Calculated properties

evGW0@r2SCAN run on Ag6AsO8P (R3), -1.5% biaxial strain parallel to (10-10) finished: calculated lowest direct bandgap = 2.005 eV
B1WC run on CaMgSn2O6 (Pmn21) finished: calculated lowest direct bandgap = 3.819 eV
HISS run on AlB6PSb6 (Imm2) finished: calculated lowest direct bandgap = 1.743 eV
r2SCAN run on SrBa2As2 (P-3m1) finished: calculated lowest direct bandgap = 1.001 eV
rVV10 run on C20H8S2 (P21/c) finished: calculated lowest direct bandgap = 1.833 eV
r2SCAN run on HfSnW2O10 (Cm) finished: calculated lowest direct bandgap = 0.824 eV
MGGAC run on Al2F8Hf (C2/m) finished: calculated lowest direct bandgap = 3.041 eV
HSE06 run on ordered Sc0.5In0.5N (P3m1), uniaxially strained by -1.2% along [0001] finished: calculated lowest direct bandgap = 1.790 eV
r2SCAN+rVV10 run on AsNa6PS8 (Pm), uniaxially strained by +1% along [001] finished: calculated lowest direct bandgap = 2.543 eV
DD-RSH-CAM run on Cs2K2ZrSe4 (C222) finished: calculated lowest direct bandgap = 4.673 eV
TASK run on Cs2KRbMg2Cd2Sb4 (Fmm2) finished: calculated lowest direct bandgap = 1.353 eV
MS2 run on C3N6Y2 (C2/m) finished: calculated lowest direct bandgap = 2.920 eV
r2SCANh run on OSe2SiSr (P2_12_12_1) finished: calculated lowest direct bandgap = 4.482 eV
DD-PBE0 run on alpha-N (Pa-3), at 8 GPa finished: calculated lowest direct bandgap = 12.09 eV [experiment: N2 (Pa-3): optical gap 8.5 eV (film, 6 K, VUV absorption)]
HSE06 run on hemusite (Cu6MoS8Sn) finished: calculated lowest direct bandgap = 1.685 eV
LDA run on COS (R3m) finished: calculated lowest direct bandgap = 4.433 eV